Computed values

## (20-1) Nb2O5 surface [C2/m]
RPBE results
DFT-RPBE adsorption energy E_ads of H: 0.66 eV

## SrPbSiO4 [P212121]
r2SCAN results
rigidity modulus: 45 GPa
E-modulus: 111 GPa

## V12O29 [C2/m]
r2SCAN results
formation energy per atom: -2.48 eV per atom

## Ga2Se5 [C2/m], copper interstitial defect
the study of a defect (r2SCAN+rVV10, against HSE06's band edges) results
ΔH_f of the defect at E_F = E_VBM + E_g/2 in its most favorable growth limit: 0.76 eV
midgap interstitial formation energy E_form relative to the elemental phase: 0.25 eV

## (0001) rhombohedral Al4C3 surface
r2SCAN+rVV10 results
semilocal EA: 2.50 eV
semi-local DFT ionization potential (IP): 4.17 eV

## AgInTe2 [I-42d]
DD-RSH-CAM results
calculated fundamental gap at the DD-RSH-CAM level: 1.39 eV
experiment: band gap = 0.99 eV (300 K, indirect, absorption)

## CaCu2Al5 [Immm]
r2SCAN, from the Fermi surface results
mean free-carrier plasma frequency ω_pl: 5.22 eV

## ordered Hg0.4Cd0.4Zn0.2Te [I-4m2]
r2SCAN+rVV10 results
D_calc: 6.63 g cm⁻³
formation energy ΔE_cp relative to the most competing phases: 11 meV per atom
crystal binding energy relative to isolated atoms: 2.20 eV per atom

## (041) Sc3Co surface [Cmcm], spin polarisation off
r2SCAN results
surface energy σ: 1.17 J/m²

## Ag3P11 [Cm], (021) surface
r2SCAN results
remark: may be polar
surface energy σ: 0.52 J/m²

## Mg2InSbN4 [Pmn2_1], fluorine interstitial defect
r2SCAN results
effective volume of one added fluorine atom: 8.0 Å3
change in total magnetization of the cell upon insertion of one F atom: 0.00 μB

## CdAsP [Pna21]
HSE06 results
calculated minimum direct energy gap: 1.94 eV

## (210) ordered Sn0.125Ge0.875 surface [P-43m]
r2SCAN+rVV10 results
surface energy σ: 1.14 J/m²

## Ti8CO4 [P-4m2]
r2SCAN results
elongation of the Wulff shape: 1.04
equilibrium morphology flatness: 1
fraction of the Wulff shape covered by the predominant {hkl} family: 61 %
Wulff-averaged surface energy: 1.568 J/m²
formation energy at a particle size of 5 nm: -1.718 eV per atom
Wulff shape sphericity Ψ: 0.84

## Rb2TeCl4 [I4/mmm]
the study of doping limits (r2SCAN+rVV10, against HSE06's band edges) results
n-type doping limit below the conduction band minimum: 1.45 eV
p-type Fermi-level pinning energy above the valence-band maximum: 0.16 eV

## BaBiO(BO3) [Pnma], (101) surface
r2SCAN results
E_vac − E_VBM: 5.72 eV

## (01-1) LiAg23S8F8 surface [P1]
r2SCAN results
surface energy σ: 0.34 J/m²

## K2AuI [P21/m], neutral I vacancy
r2SCAN+rVV10 results
change in net magnetic moment per vacancy: 0.99 μB

## PrSbO4 [P21/c]
r2SCAN results
bulk modulus K: 155 GPa

## CaGe4O9 [P321]
r2SCAN results
atomic volume: 12.2 Å³/atom

## MgPTe3 [C2/m]
r2SCAN+rVV10 results
area-normalized exfoliation energy: 16.2 meV/Å^2
exfoliation energy without dispersion correction: 3.35 meV/Å^2

## SrZnO2 [Pnma]
a hybrid's calculation of manganese's light (HSE06 ΔSCF on r2SCAN+U's structure, scaled to measurement) results
Mn²⁺ emission energy: 2.143 eV

## ZnRu2O6 [P321]
r2SCAN results
rigidity modulus: 110 GPa
E-modulus: 285 GPa

## SrRuGe [P4/nmm]
r2SCAN results
atomic volume: 23.2 Å³/atom

## (20-21) ZrRuAs surface [P-62m]
r2SCAN+rVV10 results
E_vac − E_F: 4.04 eV

## RbGd2CuS4 [Cmcm]
r2SCAN results
rigidity modulus: 33 GPa
E-modulus: 82 GPa

## ZrGeO4 [I4_1/amd]
r2SCAN results
D_calc: 5.35 g cm⁻³
formation energy ΔE_cp relative to the most competing phases: 20 meV per atom
crystal binding energy relative to isolated atoms: 6.27 eV per atom

## ordered CuAlTe0.5S1.5 [C2], hydrogen interstitial defect
the study of a defect (r2SCAN, against HSE06's band edges) results
ΔH_f of the defect at E_F = E_VBM + E_g/2 in its most favorable growth limit: 1.74 eV

## Li2MgSiSe4 [Pmn2_1]
r2SCAN results
D_calc: 3.36 g cm⁻³
formation energy ΔE_cp relative to the most competing phases: -1 meV per atom
crystal binding energy relative to isolated atoms: 3.60 eV per atom

## CaPd2Ag [I4/mmm]
r2SCAN results
bulk modulus K: 95 GPa

## CaNi2Al5 [Immm]
r2SCAN results
rigidity modulus: 57 GPa
E-modulus: 141 GPa

## CuGePS [R3m]
HSE06 results
magnetization M: 0.00 μB per atom